tetragonal Cu$_{3}$Co$_{4}$Ti (I4/mmm) was studied in DFT-PBEsol, where its lowest q = 0 optical phonon frequency ν$_{opt}$ (minus sign if imaginary) equals 143.7 cm-1. Within HSEsol, tetragonal Cu$_{3}$AuSc$_{4}$ (P4/mmm) is found to have a density of states within about 0.2 eV of the Fermi energy of 0.544 states/eV per atom. Within MACE-MPA-0+D3(BJ) (machine-learned potential), monoclinic YHOSe (P2$_{1}$/m) (biaxially strained by -4.5% in the (001) plane) is found to have a strain energy of 28.49 meV per atom and a mean in-plane stress (negative in compression) of -6.069 GPa. tetragonal NbFr$_{2}$SeI$_{4}$Cl (I4mm) was studied in DFT-PBEsol, where its maximum zone-centre vibrational frequency of the computational cell equals 336.5 cm-1 and its mixing energy relative to Fr$_{2}$NbSeCl$_{5}$ and Fr$_{2}$NbSeI$_{5}$ in the I4mm structure equals 13.80 meV per atom. tetragonal Fe$_{2}$ErSi$_{2}$ (I4/mmm) (biaxially strained by -2% in the (001) plane) was studied in rev-vdW-DF2+U, where its DOS spin polarization near E$_{F}$ equals -42.41 % and its maximum local spin moment equals 2.976 μB. tetragonal NiNbTa (P4/nmm) was studied in DFT-PBEsol, where its a-axis length equals 3.193 Å, its cell parameter along the c axis equals 8.938 Å, its density ρ equals 12.12 g/cm3, its average distance from each atom to its closest neighbor equals 2.651 Å and its mean interatomic distance between nickel and its 14 nearest neighbouring atoms equals 2.801 Å. TaNiTi2 (P4/mmm) was studied in DFT-r2SCAN, where its bulk resistivity × MFP, basal plane equals 13.41 10⁻¹⁶ Ω m² and its product of resistivity and electron mean free path along the c direction equals 16.37 10⁻¹⁶ Ω m². monoclinic Sn$_{2}$Au$_{2}$Ba (P2$_{1}$/m) was studied in DFT-r2SCAN, where its mean atomic volume equals 26.3 A^3/atom. In experiments on Sn2Au2Ba (P4/nmm), the volume is 25.76 Å³/atom (273 K, diffraction). rhombohedral Zn$_{5}$S$_{3}$SeTe (R3m) (biaxially strained by +3% in the (10$\bar{1}$0) plane) was studied in HSE12s, where its computed electronic band gap equals 0.79 eV. Within HISS, rhombohedral GaIn$_{3}$As$_{3}$Sb (R3m) is found to have a conduction-band effective mass of 0.04 m0. BaPdF6 (Fm-3m) was studied in PBEsol+DMFT, where its largest screened d-shell local moment in the paramagnetic phase equals 0.129 μB and its maximum instantaneous local moment of a d shell equals 1.008 μB. Within DFT-HSE06, monoclinic ordered In$_{0.25}$Al$_{0.75}$Sb (Cm) is found to have a mean atomic volume of 30.7 A^3/atom.